Experimentally, KOs2O6 (Fd-3m) has a band gap of 0 eV (β-pyrochlore, a metal, no gap).
Q: What does AM05 give for potassium osmium oxide (KOs2O6) (#227)?
A: The calculated E_g is 0.0 eV.

Task: estimate the HISS result for CaMg2Bi2 (P-3m1) (on the r2SCAN+rVV10 structure).
Answer: calculated E_g 1.4 eV

Experimentally, PtAs2 (Pa-3) has a band gap of 0.55 eV.
Q: What does LC-ωPBE give for pyrite-type PtAs2 (on the r2SCAN structure)?
A: The calculated E_g is 4.5 eV.

As measured, CdLi2GeS4 (Pmn21) has a band gap of 3.15 eV.
Q: What does QSGW give for wurtz-stannite CdLi2GeS4 (on the r2SCAN structure)?
A: The calculated E_g is 4.7 eV.

Q: What does HSEsol give for rhodochrosite (MnCO3)?
A: The calculated E_g is 5.2 eV.

Experiment gives SbI3 (R-3) a band gap of 2.2 eV.
Q: What does r2SCANh give for rhombohedral SbI3 (R-3)?
A: The calculated E_g is 2.9 eV.

Experiment gives V3Ge (Pm-3n) a band gap of 0 eV (a metal, no gap).
Q: What does DFT (PBEsol) give for A15 V3Ge (#223)?
A: The calculated E_g is 0.0 eV.

Task: estimate the DFT (PBEsol) result for FeTe2O5Br (#14).
Answer: calculated E_g 0.8 eV

Experimentally, KInSe2 (C2/c) has a band gap of 2.71 eV (film, UV/visible spectroscopy).
Task: estimate the LC-ωPBE result for KInSe2 (C2/c) (on the r2SCAN+rVV10 structure).
Answer: calculated E_g 7.2 eV

Task: estimate the hybrid DFT (HSE06) result for gallium molybdenum sulfide (GaMo4S8) (#216) (on the r2SCAN structure).
Answer: calculated E_g 0.8 eV

Q: What does DFT (r2SCAN) give for double perovskite TiMgLa2O6?
A: The calculated E_g is 3.7 eV.

In the lab, Cs2TeI6 (Fm-3m) shows a band gap of 1.5 eV (powder, 300 K, UV-vis absorption).
Task: estimate the hybrid DFT (HSE06) result for vacancy-ordered double perovskite Cs2TeI6 (on the r2SCAN+rVV10 structure).
Answer: calculated E_g 1.8 eV

Measurements on CaI2 (P-3m1) find a band gap of 6.0 eV.
Q: What does r2SCAN0 give for calcium iodide (CaI2) (#164) (on the r2SCAN+rVV10 structure)?
A: The calculated E_g is 5.5 eV.

Measurements on Tl2Hg3Te4 (C2/c) find an optical gap of 0.9 eV (at an unstated temperature).
Task: estimate the r2SCANh result for thallium mercury telluride (Tl2Hg3Te4) (#15).
Answer: calculated E_g 1.6 eV

Q: What does hybrid DFT (HSE06) give for Ga2BaSi2O8 (#15)?
A: The calculated E_g is 6.0 eV.

Experimentally, Y2S3 (P21/m) has a band gap of 2.58 eV (monoclinic).
Q: What does vdW-DF3-opt2 give for δ-Y2S3 (#11)?
A: The calculated E_g is 1.4 eV.

When Zn2PN3 (Cmc21) is measured, the optical gap is 3.7 eV (at an unstated temperature, by diffuse reflectance spectroscopy, on a powder).
Task: estimate the r2SCAN+D4 result for Zn2PN3 (Cmc21).
Answer: calculated E_g 3.2 eV

In the lab, Tl3VS4 (I-43m) shows an optical gap of 1.8 eV (optical transmittance edge).
Q: What does LAK give for thallium vanadium sulfide (Tl3VS4) (#217)?
A: The calculated E_g is 2.3 eV.

Q: What does r2SCANh give for NaCeP2Se6 (P21/c) (on the r2SCAN+rVV10 structure)?
A: The calculated E_g is 2.7 eV.

Q: What does HSE06 with spin-orbit coupling give for layered CoLiO2 (#166) (on the r2SCAN+U structure)?
A: The calculated E_g is 4.2 eV.

Task: estimate the HISS result for Ba6SbB3S12 (P21/c) (on the r2SCAN+rVV10 structure).
Answer: calculated E_g 3.7 eV

In experiments on Bi2Te3 (R-3m), the band gap is 0.13 eV (rhombohedral tetradymite, earlier experiments).
Task: estimate the G₀W₀@r2SCAN result for rhombohedral Bi2Te3 (R-3m) (on the r2SCAN+rVV10 structure).
Answer: calculated E_g 0.9 eV

Task: estimate the r2SCAN-L result for antifluorite K2S.
Answer: calculated E_g 2.5 eV

In the lab, Cs2CdSn3Se8 (P212121) shows a band gap of 2.16 eV (orthorhombic).
Q: What does r2SCAN+D3 give for cesium cadmium tin selenide (Cs2CdSn3Se8) (#19)?
A: The calculated E_g is 1.6 eV.

Q: What does PBE0 give for potassium silver indium selenide (K2AgIn3Se6) (#15) (on the r2SCAN+rVV10 structure)?
A: The calculated E_g is 2.8 eV.

Experimentally, BiTeI (P3m1) has an optical gap of 0.39 eV (295 K, absorption).
Task: estimate the r2SCAN0 result for BiTeI (P3m1).
Answer: calculated E_g 2.5 eV

Measurements on NiP2 (C2/c) find an optical gap of 0.73 eV (300 K, direct).
Task: estimate the OFR2 result for monoclinic NiP2.
Answer: calculated E_g 0.4 eV

When La3CuGeSe7 (P63) is measured, the band gap is 2.0 eV (hexagonal, approximate value).
Q: What does mBJ give for La3CuGeSe7 (P63) (on the r2SCAN+rVV10 structure)?
A: The calculated E_g is 1.6 eV.

When ZnSiP2 (I-42d) is measured, the band gap is 2.15 eV (chalcopyrite, single crystal, 77 K, pseudodirect, lowest of three valence bands, polarized optical absorption).
Task: estimate the rev-vdW-DF2 result for chalcopyrite ZnSiP2 (#122).
Answer: calculated E_g 1.3 eV

Measurements on Al2O3 (R-3c) find a band gap of 9.0 eV (α (corundum), approximate value).
Q: What does hybrid DFT (HSE06) give for α-Al2O3 (#167)?
A: The calculated E_g is 8.2 eV.

Measurements on Ba2BiInS5 (Cmc21) find a band gap of 1.55 eV (UV-vis-NIR optical absorption).
Q: What does r2SCAN0 give for Ba2BiInS5 (Cmc21)?
A: The calculated E_g is 3.2 eV.

As measured, In2Te3 (F-43m) has a band gap of 1.04 eV (298 K, indirect).
Q: What does BLYP give for indium telluride (In2Te3) (#44)?
A: The calculated E_g is 0.0 eV.